Within r2SCAN+SOC, a Pd8Au2Te(110) slab [C2/m, No. 12] (11.6 Å film) is found to have a near-Fermi-level density of states (DOS, window half-width ≈ 0.2 eV) of 0.755 states/eV per atom.
Cs3Bi3S3TeSe2 [Cm, No. 8] was studied in HSE06, where its calculated bandgap equals 1.74 eV.
an ordered GaP0.2As0.8(100) slab [Imm2, No. 44] (6.0 Å film) was studied in SevenNet-0 (machine-learned potential), where its surface energy γ equals 0.58 J/m².
Within r²SCAN, a Sc5C(11-20) slab [R-3m, No. 166] (8.1 Å film) is found to have a mean NN distance of 2.655 Å, a distance between the top and bottom atomic planes of the slab of 6.529 Å and a separation of the closest pair of atoms of 2.148 Å.
Within HSE06, a neutral In vacancy (site 3 of 4) in In4Ga3AlAs8 [Pm] (32-atom cell) (remark: doubtful: the moment doesn't fit the electron count, so bands are partly filled on this k-mesh) is found to have a calculated occupied-unoccupied gap of 0.000 eV, a total spin moment per cell of 2 Bohr magnetons and a largest local magnetic moment (spin contribution) of 0.388 Bohr magnetons.
ZrVSe4 [P2/m, No. 10] was studied in r2SCAN+SOC, where its near-Fermi-level density of states (DOS, window half-width ≈ 0.4 eV) equals 0.436 states/eV per atom, its largest local magnetic moment (spin contribution) equals 1.466 Bohr magnetons and its largest single-atom μ_orb (magnitude) equals 0.023 Bohr magnetons.
Within LDA, a (100) thin film of Ni3Ge (about 9 Å thick) is found to have a near-Fermi-level density of states (DOS, window half-width ≈ 0.2 eV) of 0.960 states/eV per atom.
Within HSE06, a KNaLaNbO5(100) slab [P4/nmm, No. 129] (11.5 Å film) is found to have an electron affinity χ of 0.95 eV.
Within r2SCAN+SOC, an ordered Hf0.5Zr0.5TiAs(100) slab [I4mm, No. 107] (5.6 Å film) (remark: doubtful: it includes the strain energy of another functional's geometry) is found to have a surface energy γ of 2.00 J/m².
Within HSEsol, a sheet of WMoO6 [Pm] (1 layer) (remark: doubtful) is found to have an ionisation energy of 9.28 eV.
Within HISS, a neutral Au-on-Se antisite (Au_Se) in AuTeSe [P2/c, No. 13] (24-atom cell) is found to have a near-Fermi-level density of states (DOS, window half-width ≈ 0.4 eV) of 0.179 states/eV per atom.
A neutral vacancy on the Ge sublattice (V_Ge) (site 3 of 3) in ordered Si0.5Ge0.5 [C2, No. 5] (30-atom cell, Ge-rich) was studied in AM05 (remark: doubtful: it includes the strain energy of another functional's geometry), where its energy of formation equals 3.05 eV.
a Pd3Au4(010) slab [Immm, No. 71] (9.8 Å film) was studied in PBEsol, where its calculated bandgap equals 0.00 eV.
PdAu4Ag4 [I4/mmm, No. 139] was studied in PBEsol, where its wavenumber of the lowest-lying optical phonon at the Brillouin zone centre (negative if imaginary) equals 80.06 1/cm.
Within LDA, Ga4Al2PBi3Sb2 [P1] is found to have a calculated bandgap of 0.00 eV.
Within rSCAN, the (001) surface of rock-salt GaP [Fm-3m] (12.7 Å film) is found to have an E_vac − EF of 4.95 eV. Experimentally, GaP (F-43m) has a work function of 4.8 eV.
Within r2SCAN+D3(BJ), Zr2TaTe6 [C2/m, No. 12] is found to have a ρ of 6.901 g/cm3, a mean NN distance of 2.846 Å, a lattice parameter a of 17.85 Å, a cell parameter along the b axis of 3.862 Å, a c of 8.320 Å and an angle β between the conventional lattice vectors a and c of 108.7 °.
ordered In0.2Ga0.8P0.8As0.2 [Cm, No. 8] was studied in r2SCAN+SOC (remark: doubtful: it includes the strain energy of another functional's geometry), where its E_form equals -0.47 eV/atom.
Within r²SCAN, substitutional Hf on the U site (Hf_U) in USi3 [Pm-3m, No. 221] (25% Hf) is found to have a lattice parameter a of 3.986 Å, an average nearest-neighbor distance at the 12-coordinate dopant site of 2.790 Å and a relative change in volume per atom of -1.532 %.
Within r2SCAN+D3(BJ)-ATM+SOC, ordered SrCuSc0.5Al0.5N [Imma, No. 74] is found to have a calculated bandgap of 0.00 eV.
Nb3Ge [Cmcm, No. 63] was studied in r2SCAN+D3(BJ)-ATM, where its mean atomic volume equals 16.9 Å³ per atom. Experiment gives Nb3Ge (Pm-3n) a volume of 17.25 Å³/atom (diffraction).
Within r2SCAN+SOC, a LuPtSn(10-10) slab [P-62m, No. 189] (6.4 Å film) is found to have a calculated bandgap of 0.00 eV.
Substitutional Al on the Zn site (Al_Zn) in Y2NiZnO6 [R-3, No. 148] (1 in 4) was studied in optPBE-vdW, where its total spin moment per cell equals 1 Bohr magnetons and its largest local magnetic moment (spin contribution) equals 0.255 Bohr magnetons.
Within PET-OMAD-S (machine-learned potential), the (010) surface of TaPd6Cu5 [Cmmm] (11.8 Å film) is found to have a surface energy γ of 1.67 J/m².
A neutral Fe vacancy (14-fold site) in Fe4CoAl [P4/mmm] (24-atom cell, from the pure elements) was studied in PET-OMat-S (machine-learned potential), where its energy of formation equals 1.18 eV.
Rb2CaZn2Se4 [C2/m] was studied in HSE06, where its calculated bandgap equals 2.76 eV.
A neutral vacancy on the Au sublattice (V_Au) (site 3 of 3) in NiAu5Cu6 [Cmmm, No. 65] (36-atom cell) was studied in optB88-vdW, where its near-Fermi-level density of states (DOS, window half-width ≈ 0.4 eV) equals 0.358 states/eV per atom.
a MgLa2Y(100) slab [I-4m2, No. 119] (7.4 Å film) was studied in HSE06, where its near-Fermi-level density of states (DOS, window half-width ≈ 0.2 eV) equals 1.061 states/eV per atom.
a Sc3CuO(110) slab [Cmcm, No. 63] (9.4 Å film) was studied in PBEsol, where its E_vac − EF equals 3.13 eV.
Within rMGGAC, substitutional Sn on the Y site (Sn_Y) in fergusonite YTaO4 [C2/c, No. 15] (1 in 4) (remark: doubtful: the moment doesn't fit the electron count, so bands are partly filled on this k-mesh) is found to have a total spin moment per cell of 0.624 Bohr magnetons and a largest local magnetic moment (spin contribution) of 0.315 Bohr magnetons.
a MgSc4AgZn2(11-20) slab [R-3m, No. 166] (4.8 Å film) was studied in HSEsol, where its near-Fermi-level density of states (DOS, window half-width ≈ 0.2 eV) equals 0.852 states/eV per atom.
a ZnO(001) slab [Pnma, No. 62] (7.8 Å film) was studied in HSE06, where its ionisation energy equals 6.22 eV. In the lab, ZnO (P63mc) shows an ionisation energy of 7.3 eV (n-type, depends on adsorbed gases).